Calculated properties

CoO2Pd delafossite (+2.4% (0001) biaxial strain, out-of-plane dimension fixed) was studied in PET-MAD-S 1.6 (machine-learned potential) (remark: without LO-TO splitting), where its maximum zone-center phonon frequency (no LO-TO splitting) equals 675 1/cm. In experiments on unstrained CoO2Pd (delafossite, R-3m), the highest zone-centre phonon is 730 cm⁻¹ (single crystal).
BeCdGe2P4 in I-4 was studied in PET-OMAD-S (machine-learned potential), where its transverse wave speed cT in a polycrystalline solid equals 3.227 km s⁻¹ and its elastic-constant Debye temperature TD equals 396.7 K.
TiO2-II in Pbcn (+2.4% uniaxial strain along [010]) was studied in GFN1-xTB (tight binding), where its atomic volume equals 9 Å³/atom. In experiments on unstrained TiO2 (P42/mnm), the volume is 10.41 Å³/atom (diffraction).
ordered Hg0.25Zn0.75S0.5Se0.5 in Pm was studied in DFT-HSE06, where its heat of formation equals -0.7 eV per atom.
Ru4CoNi5 in P2/m was studied in DFT-PBEsol, where its Ru2Co3–Ru2Ni3 mixing energy (R-3m endmembers as reference) equals 2.747 meV/atom, its νH equals 0.298, its longitudinal wave velocity of the polycrystalline aggregate equals 6.300 km s⁻¹, its transverse wave speed cT in a polycrystalline solid equals 3.381 km s⁻¹ and its elastic-constant Debye temperature TD equals 493.0 K.
Within MACE-MPA-0 (machine-learned potential), ordered Cd0.75Zn0.25S in I-42m (remark: without LO-TO splitting) is found to have a maximum zone-center phonon frequency (no LO-TO splitting) of 279 1/cm.
Within DFT-PBEsol, NScTi in P3m1 is found to have a density of states within about 0.2 eV of the Fermi energy of 0.742 states/eV per atom, a mean magnitude of the group velocity on the Fermi surface of 2.286 10⁵ m/s, an intraband plasma frequency ωp (isotropic average) of 2.970 eV, a free-carrier plasma energy in the ab plane of 3.264 eV, a free-carrier plasma energy in the c direction of 2.270 eV and a directionally averaged resistivity–mean free path product of 16.89 10⁻¹⁶ Ω m².
Within EAM (force field), Cu2Ti3 in I4/mmm (at 8 GPa) is found to have an atomic volume of 14 Å³/atom.
LuN4Zr3 in Pm-3m was studied in DFT-r2SCAN (remark: without LO-TO splitting), where its maximum zone-center phonon frequency (no LO-TO splitting) equals 525 1/cm.
Within DFT-HSE06, AgBa2CCo in P4/mmm (at 1.5 GPa) is found to have a frequency of the lowest Γ-point optical mode (negative values denote imaginary frequencies) of 28.49 1/cm.
Ge2S2Se in Cc was studied in DFT-PBEsol, where its avg. distance from Se to its 2 NNs equals 2.379 angstrom.
Within DFT-r2SCAN, AgSn in P21/m (remark: without LO-TO splitting) is found to have a maximum zone-center phonon frequency (no LO-TO splitting) of 141 1/cm.